With PBE+D3(BJ), we obtain for 3R-WS2 (-1.5% biaxial strain in the (0001) plane) an orientationally averaged effective hole mass (harmonic average) of 0.691 m_0, a strain energy of 7.805 meV/atom and an average in-plane stress (tensile positive) of -4.792 GPa. Experimentally, WS2 (single layer, P63/mmc) has a hole mass of 0.39 m_e (monolayer, film, 300 K, parabolic fit of ARPES bands). With PBEsol+D3(BJ), we obtain for InGaSe2 (space group R3m) an orientationally averaged effective hole mass (harmonic average) of 0.120 m_0. With DFT-PBEsol, we obtain for ScLaSi2O7 (space group #5) (remark: doubtful) an orientationally averaged effective hole mass (harmonic average) of 2.027 m_0. Calculations on GeZrO4 (space group R-3m) (on the lattice of HfZrO4) with DFT-PBE yield an orientationally averaged effective hole mass (harmonic average) of 1.000 m_0. Calculations on TiSiO4 (space group Cmmm) with DFT-PBEsol yield an orientationally averaged effective hole mass (harmonic average) of 1.773 m_0, a G_Hill of 149.6 GPa, a polycrystalline Young's modulus (Hill) of 375.9 GPa, a Poisson's ratio (Voigt–Reuss–Hill average) of 0.256 and a polycrystalline longitudinal elastic wave velocity vl of 10.36 km s⁻¹. With LDA+U, we obtain for galaxite (Al2MnO4) (remark: doubtful) an orientationally averaged effective hole mass (harmonic average) of 1.658 m_0. With DFT-PBE, we obtain for Ga2YN3 (gallium yttrium nitride) (space group #71) (remark: doubtful) an orientationally averaged effective hole mass (harmonic average) of 0.303 m_0. Calculations on TiSi3O8 (space group #12) with vdW-DF-C09 yield an orientationally averaged effective hole mass (harmonic average) of 1.389 m_0. With DFT-PBEsol, we obtain for antifluorite Rb2O (remark: doubtful) an orientationally averaged effective hole mass (harmonic average) of 3.037 m_0. Calculations on GaAl2Sb3 (gallium aluminum antimonide) (space group #44) (+2% uniaxial strain along [010]) with DFT-PBE yield an orientationally averaged effective hole mass (harmonic average) of 0.114 m_0, a strain energy of 2.739 meV/atom and a uniaxial stress (tension positive) of 1.450 GPa. With mBJ, we obtain for Tl3As5O9 (space group #157) (remark: doubtful) an orientationally averaged effective hole mass (harmonic average) of 2.815 m_0. Calculations on vacancy-ordered double perovskite SnK2Br6 (space group #225) (+1.6% biaxial strain in the (001) plane) with DFT (r2SCAN) (remark: doubtful) yield an orientationally averaged effective hole mass (harmonic average) of 1.137 m_0.